Simulation summary

DD-RSH-CAM gives K2NiF4-type Ca2SiO4 [I4/mmm] a calculated minimum direct band gap of 8.969 eV.
HSE06+D3(BJ) predicts that rhombohedral LaAlSb2S6 [R3m] has a calculated minimum direct band gap of 1.316 eV and a harmonic mean of the directional hole effective masses of 0.958 m0.
DFT-HSE06 predicts that Sc2GaN3 [I4/mmm] (+2% biaxial strain in the (001) plane) has a calculated minimum direct band gap of 1.608 eV, a strain energy per atom of 9.124 meV per atom and an average of the two in-plane principal stresses (tension taken as positive) of 6.552 GPa.
M06-SX gives tetragonal CaWO4 (calcium wolframate) [I41/a] a calculated minimum direct band gap of 6.311 eV.
GW (G0W0 from PBEsol) predicts that tetragonal ordered In0.2Al0.8Sb [I-4] (with the lattice vectors of GaAl4Sb5) has a calculated minimum direct band gap of 2.031 eV.
DFT-HSE06 predicts that tetragonal LiZnSbO4 [I-4] has a calculated minimum direct band gap of 3.920 eV.
PBEsol+SOC predicts that trigonal Cd3PbSTe3 [P3m1] has a calculated minimum direct band gap of 0.195 eV.
In experiments on Sb2S2Se (alloy, Pnma), the band gap is 1.42 eV (film, optical transmission). r2SCANh gives Sb2S2Se [R-3m] (at 2 GPa) a calculated minimum direct band gap of 0.874 eV.